Calculated properties

GGA-PBEsol predicts that LiF [Fm-3m] (-0.5% biaxial strain in the (111) plane) has a total energy per atom referenced to zero strain of 0.451 meV atom⁻¹ and a direction-averaged in-plane stress σ_ip (positive for tension) of -0.899 GPa.

GGA-PBEsol predicts that BeHg₃S₄ [P4̄3m] (remark: doubtful) has a static dielectric constant of 19.8.

GGA-PBEsol gives CaPb2Bi2 [P-3m1] an enthalpy of formation of -0.23 eV atom⁻¹.

GGA-PBEsol predicts that ZnCdC2O6 [R-3] has a density ρ of 4.773 g/cm^3, an average nearest-neighbour interatomic distance of 1.475 angstrom, a lattice parameter along the a axis of 4.804 angstrom, a lattice parameter c of 15.55 angstrom, an average distance between Cd and its 6 nearest neighbours of 2.304 angstrom and an average distance between Zn and its 6 nearest neighbours of 2.097 angstrom.

r²SCAN gives BiCsK₂ [Fm3̄m] (in the CsK₂Sb lattice) a calculated lowest direct band-gap energy E_dir of 1.151 eV.

PET-OMAD-S (machine-learned potential) gives wurtzite MgSe [P63mc] (remark: without LO-TO splitting) a highest phonon wavenumber at q = 0 (without LO–TO splitting) of 284 cm-1.

HSE06@PBE gives antifluorite dirubidium selenide (+2.4% equibiaxial strain in (001)) a calculated lowest direct band-gap energy E_dir of 2.839 eV.

PET-OMAD-S (machine-learned potential) gives potassium lanthanum sulfide [R3̄m] (+4.5% equibiaxial strain in (0001)) (remark: without LO-TO splitting) a highest phonon wavenumber at q = 0 (without LO–TO splitting) of 190 cm-1.

GGA-PBEsol predicts that CaP₂Zn₂ [P3̄m1] (at p = 20 GPa) has a V/N of 15.4 Å^3/atom. Experimentally, CaP2Zn2 (P-3m1) at ambient pressure has a volume of 19.31 Å³/atom (diffraction).

PET-OMat-S (machine-learned potential) gives trigonal barium silicide [P3̄m1] an enthalpy of formation of -0.34 eV atom⁻¹. As measured, BaSi2 (Pnma) has a formation enthalpy of -140 kJ/mol (powder, Knudsen effusion vapour pressures).

GGA-PBEsol predicts that CsF₄H₂K [I422] has a V/N of 16.0 Å^3/atom.

GGA-PBEsol gives AsGa₄P₃ [R3m] a bulk modulus B of 81 GPa.

GW (G0W0 from LDA) gives zinc-blende GaAs [F-43m] (at 3 GPa) a calculated lowest direct band-gap energy E_dir of 1.323 eV. Experiment gives GaAs (F-43m) at ambient pressure a band gap of 1.5 eV (0 K).

GGA-PBEsol predicts that Zn4Se3S [P-43m] has a polycrystalline shear modulus in the Voigt-Reuss-Hill approximation of 29.62 GPa, a polycrystalline Young's modulus (Hill) of 77.61 GPa, a max. Γ phonon freq. (computed cell) of 286.8 cm-1, a mixing energy relative to ZnSe and ZnS in the F4̄3m structure of 7.297 meV atom⁻¹, an isotropic Poisson ratio (VRH) of 0.310 and a longitudinal wave speed c_L in a polycrystal of 4.593 km s⁻¹.

PET-OMat-S (machine-learned potential) gives Cd₂P₂Sr [P3̄m1] an average lattice thermal conductivity at room temperature of 3.190 W/m-K, a κ_lat ⊥ c at room temperature of 3.454 W/m-K, a c-axis component of the lattice thermal conductivity tensor at room temperature of 2.662 W/m-K and an isotropic average of the lattice thermal conductivity tensor at room temperature in the absence of isotopic disorder of 3.250 W/m-K.

r²SCAN gives GeSi₂Sn [P4̄m2] a V/N of 24.2 Å^3/atom.